Computed values

ZnGePAs (0 1 0) (Cc, monoclinic), 15.7 Å film; WC (remark: doubtful: it includes the strain energy of another functional's geometry); E_surf 0.78 J m-2
Ni₁₀Al₂SeS₃ (Amm2, orthorhombic); DFT-LDA (remark: doubtful: it includes the strain energy of another functional's geometry); formation energy per atom -0.53 eV/atom
Na3Tl2Br5 (C2/m), (100) surface, 18.9 Å film; rev-vdW-DF2; electron affinity χ 3.12 eV
Sc₄N₂Se₃ (C2/m, monoclinic), Ge at the N position, 1 in 6; r2SCAN meta-GGA; substitutional energy 4.78 eV
Ti₈C₃N₂ (C2/m, monoclinic), neutral vacancy on the Ti sublattice (next to 2 C and 1 N), 26-atom cell; r2SCAN meta-GGA; electronic DOS in a window of about ±0.4 eV centered on the Fermi energy 0.486 states/eV per atom
cubic perovskite strontium metasilicate, Mg at the Sr position, 1 in 8; CAM-B3LYP; theoretical width of the largest electronic gap close to E_F 8.241 eV; theoretical energy separation between the highest filled and lowest empty states 8.241 eV
La6In2Sb (P-62m), (10-10) surface, 7.5 Å film; HSE06 hybrid DFT; vacuum work function 3.09 eV
RuAsTe (P1̄, triclinic), Sb at the As position, 1 in 12; mBEEF; theoretical width of the largest electronic gap close to E_F 1.053 eV; theoretical energy separation between the highest filled and lowest empty states 1.053 eV
InGa₅As₃Sb₃ (Pmm2, orthorhombic), neutral vacancy on the Sb sublattice (site 1 of 3), 24-atom cell, from the pure elements; HSE06 hybrid DFT (remark: doubtful: it includes the strain energy of another functional's geometry); E_form 2.26 eV
Ge₅Si₄C (Imm2, orthorhombic), Ga at the Si position (site 1 of 4), 1 in 20; r2SCAN+SOC (remark: doubtful: it includes the strain energy of another functional's geometry); substitutional energy -0.02 eV
Ga₈P₅As₃ (P1, triclinic), neutral P antisite on the As site (site 2 of 3), 32-atom cell; HSE06 hybrid DFT; theoretical width of the largest electronic gap close to E_F 2.123 eV; theoretical energy separation between the highest filled and lowest empty states 2.123 eV
WTiV₂O₈ (Cmmm, orthorhombic), Ta at the vanadium position, 1 in 4; HSE06 hybrid DFT; electronic DOS in a window of about ±0.4 eV centered on the Fermi energy 0.009 states/eV per atom; total spin moment per cell 6 μ_B; maximum site-projected spin moment 1.640 μ_B
BaIr₂Sn₂ (1 0 0) (I4/mmm, tetragonal), 8.9 Å film; GGA-PBEsol; E_surf 1.01 J m-2
ScCu₄P₂ (P4₂/mnm, tetragonal), neutral vacancy on the Sc sublattice, 28-atom cell, from the pure elements; r2SCAN meta-GGA; E_form 3.17 eV
Cd3HgAs8 (C222); r2SCAN meta-GGA; volumetric mass density 6.150 g/cc; mean nearest-neighbor separation 2.536 Å; a-axis length 11.39 Å; b-axis length 11.41 Å; lattice constant c 4.726 Å; Cd–neighbour distance averaged over the 4 closest atoms 2.729 Å
Ta₅Nb₂MoC₈ (Pm, monoclinic); GGA-PBEsol; formation energy per atom -0.24 eV/atom
Hf4AuZn3 (Pmm2), neutral Hf vacancy (next to 4 Au, 6 Hf and 3 Zn), 32-atom cell, from the pure elements; PET-OMAD-S (machine-learned potential); E_form 2.37 eV
In2AlPSb2 (P3m1), neutral Sb vacancy (site 1 of 4), 48-atom cell, from the pure elements; GGA-PBEsol; E_form 1.97 eV
BaSrCl₄ (R3̄m, rhombohedral); GGA-PBEsol; bulk modulus 36 GPa
Ta₈RuAlC₆ (P6̄m2, hexagonal), Sc at the Ta position (site 2 of 4), 3.12% Sc; r2SCAN meta-GGA; a-axis length 3.118 Å; lattice constant c 24.04 Å; average distance from the dopant site to its 3 nearest neighbors 2.229 Å; relative change in volume per atom 0.315 %
Fe2AlB2 (Cmmm); GGA-PBEsol; a-axis length 2.891 Å; b-axis length 10.99 Å; lattice constant c 2.794 Å [experiment: a = 2.926, b = 11.032, c = 2.868 Å (powder XRD, on the paper's own axes)]
Pd₆NiAu₂Sn₆ (P3m1, trigonal); r2SCAN meta-GGA; electronic DOS in a window of about ±0.4 eV centered on the Fermi energy 0.373 states/eV per atom
Cd₂ZnS₂Te (1 0 0) (Imm2, orthorhombic), 4.1 Å film; sX-LDA; electron affinity χ 3.65 eV
CeGaO3 (R-3c); SevenNet-l3i5 (machine-learned potential); average volume per atom 12.0 Å^3/atom